Calculated properties

[a hybrid's calculation of manganese's light (HSE06 ΔSCF on r²SCAN+U's structure, scaled to measurement)] lithium indium tungstate in No. 15: E(²E) of Mn⁴⁺ = 1.84 eV